Calculated properties

InPrTe₂ in #166 was studied in Boltzmann equation in r2SCAN+rVV10, where its share of the lattice thermal conductivity that is tunnelling between modes at 300 K by the Boltzmann equation in r2SCAN equals 7.00 % and its mean width of the phonons, as a share of their frequency, at 300 K by the Boltzmann equation in r2SCAN equals 3.30 %. Within Boltzmann equation in the hybrid HSE06, CaSnO₃ (calcium stannate) in #148 is found to have a ratio of the best direction's lattice thermal conductivity to the worst's at 300 K by the Boltzmann equation in HSE06 of 1.46, a lattice thermal conductivity in its worst direction at 300 K by the Boltzmann equation in HSE06 of 9.13 W/(m K), a mean width of the phonons, as a share of their frequency, in HSE06 at 300 K of 1.5 % and a mean lattice thermal conductivity at 300 K by the Boltzmann equation in HSE06 of 11.92 W/(m K). Experiment gives CaSnO3 (Pnma) a thermal conductivity of 0.0333 W/(cm K), or 3.33 W/(m K) (338.6 K, specimen density 5.08 g/cm3, 0.57% water absorption). ZrSiO4 in I41/amd was studied in r²SCAN, where its Debye mean of the sound speeds equals 5.28 km/s, its highest sound speed in any direction equals 10.17 km/s, its lowest sound speed in any direction equals 3.26 km/s, its acoustic impedance of a polycrystal equals 41.3 MRayl and its least lattice thermal conductivity at 300 K by Cahill's model equals 1.48 W/(m K). In the lab, it shows a mean speed of sound of 5.351 km/s (measured elastic constants). CdHo₄ in #139 was studied in r²SCAN, where its ratio of the second-greatest to the greatest of the three principal plasma energies equals 1, its share of sunlight that a flat surface absorbs equals 40 %, its plasmonic quality −ε1/ε2 at 1064 nm equals 0.31, its reflectance at 1064 nm equals 66 % and its contrast of the reflectance between polarisations at 1064 nm equals 3 points. Ir₂Mg₃Y₄ in #10 was studied in r²SCAN, where its shear modulus equals 25 GPa and its Young's modulus equals 64 GPa. Nb₂ZrC₃ in #71 was studied in r²SCAN, where its spin polarisation of the current, negative for the minority spin equals 0.00 %, its lowest plasma frequency of any direction equals 5.53 eV, its highest plasma frequency of any direction equals 6.51 eV, its resistivity times mean free path equals 10.1 10⁻¹⁶ Ω m², its resistivity times mean free path, along the best axis equals 8.9 10⁻¹⁶ Ω m² and its resistivity times mean free path, along the worst axis equals 12.3 10⁻¹⁶ Ω m². Cu₃VTe₄ (copper vanadium telluride) in #215 was studied in strained cells' levels (r2SCAN, without spin-orbit coupling), where its holes' deformation potential equals 0.9 eV. CdCuSeI in #33 was studied in r2SCAN+rVV10, where its density equals 5.72 g/cm³, its energy above competing phases equals 81 meV/atom and its cohesive energy equals 2.83 eV/atom. Within derived from AMSET without the carriers' screening of phonons (r2SCAN's bands fitted to HSE06's, with spin-orbit coupling), and from the phonons' Boltzmann equation (r2SCAN+rVV10), TiGeO₃ in #148 is found to have a peak figure of merit with holes at 900 K for the lattice scaled from 300 K of 0.067. α-germanium selenide was studied in r²SCAN, where its electron-phonon coupling λ with 0.05 holes per atom in r2SCAN equals 0.483, its logarithmic mean energy of the phonons that couple with 0.05 holes per atom in r2SCAN equals 9.1 meV, its superconducting temperature by anisotropic theory with 0.05 holes per atom in r2SCAN equals 1.0 K and its superconducting temperature with 0.05 holes per atom in r2SCAN equals 0.9 K. Within PBEsol, Ti2NbSn in Fm-3m (wavelength: 633, thickness: 10) is found to have a mean absorption of a small sphere in water from 400 to 700 nm of 12.8 μm² per μm³, a mean absorption of a small sphere in water from 700 to 1350 nm of 3.8 μm² per μm³ and a mean ε2 of the transitions between bands from 800 to 2500 nm of 40.1. Within r²SCAN, GeNb₃S₆ in #193 is found to have a density of 4.56 g/cm³, an energy above competing phases of -15 meV/atom, a cohesive energy of 5.21 eV/atom and a states at Fermi level of 0.29 per eV per atom. When GeNb3S6 (2H-NbS2 superstructure, hexagonal) is measured, the density is 4.64 g/cm³ (calculated from lattice parameters, X-ray).